DFT results

Within MACE-MPA-0 (machine-learned potential), Zr2Ti2PbAs [I4mm] (on the lattice of Zr2Ti2PbSb) (remark: without LO-TO splitting) is found to have a highest phonon wavenumber at q = 0 (without LO–TO splitting) of 224 cm⁻¹.
SrHOI [P6$_3$mc, hexagonal] was studied in PBEsol (remark: without LO-TO splitting), where its highest phonon wavenumber at q = 0 (without LO–TO splitting) equals 3561 cm⁻¹.
Within PET-OMat-S (machine-learned potential), Zr$_3$CN$_2$ [Immm, orthorhombic] (remark: without LO-TO splitting) is found to have a highest phonon wavenumber at q = 0 (without LO–TO splitting) of 565 cm⁻¹.
Within r²SCAN, NbAg$_3$S$_3$Se [R3m, rhombohedral] (remark: without LO-TO splitting) is found to have a highest phonon wavenumber at q = 0 (without LO–TO splitting) of 388 cm⁻¹.
SnNi$_3$ [I4/mmm, tetragonal] ((110)-plane biaxial strain: -3%) was studied in HSE06 (remark: without LO-TO splitting), where its highest phonon wavenumber at q = 0 (without LO–TO splitting) equals 269 cm⁻¹.
Within SevenNet-l3i5 (machine-learned potential), Cd$_4$Se$_2$STe [Cmmm, orthorhombic] (remark: without LO-TO splitting) is found to have a highest phonon wavenumber at q = 0 (without LO–TO splitting) of 183 cm⁻¹.
Experiment gives unstrained BeO (bromellite, P63mc) a highest zone-centre phonon of 1097 cm⁻¹ (Raman). beta-BeO (+2% strain along [110], no Poisson relaxation) was studied in Tersoff (force field) (remark: doubtful: the cell isn't fully relaxed; without LO-TO splitting), where its highest phonon wavenumber at q = 0 (without LO–TO splitting) equals 1945 cm⁻¹.
Within PBEsol, Ni$_4$PtNb [F$\bar{4}$3m, cubic] (remark: without LO-TO splitting) is found to have a highest phonon wavenumber at q = 0 (without LO–TO splitting) of 429 cm⁻¹.
Experimentally, SrSO4 (Pnma) has a highest zone-centre phonon of 1190 cm⁻¹ (295 K, Raman spectroscopy). Within PBEsol, SrSO4 [I41/amd] (remark: without LO-TO splitting) is found to have a highest phonon wavenumber at q = 0 (without LO–TO splitting) of 1090 cm⁻¹.
Sn$_8$AuAgIr$_2$ [I4/mmm, tetragonal] was studied in r²SCAN (remark: without LO-TO splitting), where its highest phonon wavenumber at q = 0 (without LO–TO splitting) equals 169 cm⁻¹.
RuIrNiAl3 [P4mm] was studied in SevenNet-l3i5 (machine-learned potential) (remark: without LO-TO splitting), where its highest phonon wavenumber at q = 0 (without LO–TO splitting) equals 391 cm⁻¹.
ZnAg$_2$GeTe$_4$ [I$\bar{4}$, tetragonal] (under +1.2% shear between [100] and [001]) was studied in PBEsol (remark: without LO-TO splitting), where its highest phonon wavenumber at q = 0 (without LO–TO splitting) equals 212 cm⁻¹.
Ag2Au [I4/mmm] (on the lattice of Pd2Au) was studied in r²SCAN (remark: without LO-TO splitting), where its highest phonon wavenumber at q = 0 (without LO–TO splitting) equals 194 cm⁻¹.
BaPb2MgO [P4/mmm] was studied in LDA (remark: without LO-TO splitting), where its highest phonon wavenumber at q = 0 (without LO–TO splitting) equals 340 cm⁻¹.
Within GFN1-xTB (tight binding), SnGe3C8 [P3m1] (remark: without LO-TO splitting) is found to have a highest phonon wavenumber at q = 0 (without LO–TO splitting) of 1167 cm⁻¹.
Al$_3$Ga$_2$As$_4$Sb [R3m, rhombohedral] was studied in PBEsol (remark: without LO-TO splitting), where its highest phonon wavenumber at q = 0 (without LO–TO splitting) equals 374 cm⁻¹.